- ZrSSe, two-dimensional crystal: DFT (PBEsol) formation energy per atom -1.45 eV per atom
- CoCl$_{2}$ (cobalt chloride) (C2/m, No. 12): HSEsol calculated band gap E$_{g}$ 3.88 eV [experimental value: CoCl2 (R-3m): optical gap 3.35 eV (single crystal, charge-transfer absorption edge)]
- WMo2ReS8 (P3m1): PBE+D3(BJ) total magnetic moment per atom 0.02 μB/atom
- Sr$_{2}$ZrHfO$_{6}$ (strontium zirconium hafnium oxide) (P4mm, No. 99): DFT (PBEsol) energy relative to the Amm2 phase -0.47 meV atom⁻¹